## tetragonal In₄NPSb₂ (#82)
r2SCAN results
mean atomic volume: 26.6 Å³/atom

## monoclinic Be₂MgSe₃ (#9)
PET-OMAD-S (machine-learned potential) results
mean atomic volume: 19.6 Å³/atom

## rhombohedral MgNSc₂ (#166)
MS2 results
mean atomic volume: 17.7 Å³/atom

## hexagonal AsLaPd (#194)
SevenNet-l3i5 (machine-learned potential) results
mean atomic volume: 22.7 Å³/atom

## CNb₂Sb MAX phase
PBEsol results
mean atomic volume: 15.5 Å³/atom

## ε-NTi₂ (#136)
r2SCAN results
mean atomic volume: 12.3 Å³/atom
observed: volume = 12.37 Å³/atom (diffraction)

## tetragonal Si₅Sn (#119), at a pressure of 4.5 GPa
GFN1-xTB (tight binding) results
mean atomic volume: 22.3 Å³/atom

## tetragonal BiCsF₄Fr₂H₂ (#139)
r2SCAN results
mean atomic volume: 25.9 Å³/atom

## rhombohedral Al₄Pt₂Ru (#166), -1% uniaxial deformation along [0001]
PBEsol results
mean atomic volume: 14.9 Å³/atom

## Sr4ZnAu (P4/mmm)
WC results
mean atomic volume: 34.1 Å³/atom

## monoclinic B₂Br₅Cl (#6), at a pressure of 2 GPa
HSE06+D3 results
mean atomic volume: 26.6 Å³/atom

## tetragonal AuGaTe₂ (#122)
PBEsol+D3 results
mean atomic volume: 29.5 Å³/atom

## WC-type MoP
r2SCAN+D3(BJ)-ATM results
mean atomic volume: 14.3 Å³/atom
observed: volume = 14.35 Å³/atom (diffraction)

## Ca3AlGa2Si2NbO14 (C2)
r2SCAN results
mean atomic volume: 12.2 Å³/atom

## hexagonal N₆Nb₅Ta (#174)
HSE06 results
mean atomic volume: 11.2 Å³/atom

## ScHfRu2 (Immm)
PET-OMat-S (machine-learned potential) results
mean atomic volume: 16.7 Å³/atom

## Mg3GeO (Imma)
HSE06 results
mean atomic volume: 14.9 Å³/atom

## Bi4O7 (P-1)
r2SCAN results
mean atomic volume: 15.6 Å³/atom
observed: volume = 15.47 Å³/atom (diffraction)

## ZrRh2Au (P4/mmm)
HSE12s results
mean atomic volume: 15.7 Å³/atom

## tetragonal Pt₂Si₂TiZr (#115), ε_biax = -4.5% in the (001) plane
PET-OMAD-S (machine-learned potential) results
mean atomic volume: 17.0 Å³/atom

## trigonal BrLiSZn (#156)
PET-OMat-S (machine-learned potential) results
mean atomic volume: 22.4 Å³/atom

## AlC₂Ta₃ MAX phase, at a pressure of 16 GPa
PET-MAD-S 1.6 (machine-learned potential) results
mean atomic volume: 12.3 Å³/atom
observed: AlC2Ta3 (P63/mmc) at ambient pressure: volume = 13.18 Å³/atom (293 K, diffraction)

## orthorhombic H₃ISi (#31)
CHGNet 0.3.0+D3(BJ) (machine-learned potential) results
mean atomic volume: 16.6 Å³/atom
observed: H3ISi (P21/c): volume = 19.59 Å³/atom (diffraction)

## orthorhombic Ge₃SiTa₄Ti₄ (#38), ε_biax = +2.4% in the (100) plane
r2SCAN-L results
mean atomic volume: 17.7 Å³/atom

## tetragonal PtWZr₆ (#139)
HSE06 results
mean atomic volume: 20.7 Å³/atom

## rock-salt InSe (Fm-3m)
LDA results
mean atomic volume: 23.6 Å³/atom

## trigonal Ba₂In₂Sr (#164)
AM05 results
mean atomic volume: 41.3 Å³/atom

## orthorhombic Nb₂TaW₃ (#38)
r2SCAN+SOC results
mean atomic volume: 16.8 Å³/atom

## orthorhombic BTa (#63), -0.75% uniaxial deformation along [001]
r2SCAN results
mean atomic volume: 11.2 Å³/atom
observed: unstrained BTa (Cmcm): volume = 11.21 Å³/atom (diffraction)

## LaAsO4 (I41/a)
PBEsol results
mean atomic volume: 13.2 Å³/atom

## orthorhombic SSc₃Se₂ (#71), +1% uniaxial deformation along [001]
SevenNet-0 (machine-learned potential) results
mean atomic volume: 19.7 Å³/atom

## monoclinic CaPb₂S₃SrTe (#6)
PBEsol results
mean atomic volume: 27.5 Å³/atom